Q: What does MACE-MPA-0 (machine-learned potential) give for β-Si3N4 (space group P63/m) (at 10 GPa)?
A: The average volume per atom is 10.2 Å3/atom.
Experimentally, Si3N4 (P63/m) at ambient pressure has a volume of 10.39 Å³/atom (200 K, diffraction).

Q: What does rVV10 give for ZrIr (space group Pm-3m)?
A: The average volume per atom is 18.6 Å3/atom.
When it is measured, the volume is 18.26 Å³/atom (diffraction).

Task: estimate the PET-OMAD-S (machine-learned potential) result for AuSn3 (space group Pm-3m).
Answer: average volume per atom 23.7 Å3/atom

Q: What does MACE-MPA-0+D3(BJ) (machine-learned potential) give for Hf3Si3N8 (space group C2)?
A: The average volume per atom is 11.5 Å3/atom.